DFT results

formula, symmetry, experiment, method, result
CaMg2N2, P-3m1, "band gap = 3.2 eV (trigonal P-3m1, powder, 300 K, diffuse reflectance)", M06, theoretical band gap 4.01 eV
LaRh2P2, I4/mmm, -, PET-OMat-S (machine-learned potential), bulk modulus 98 GPa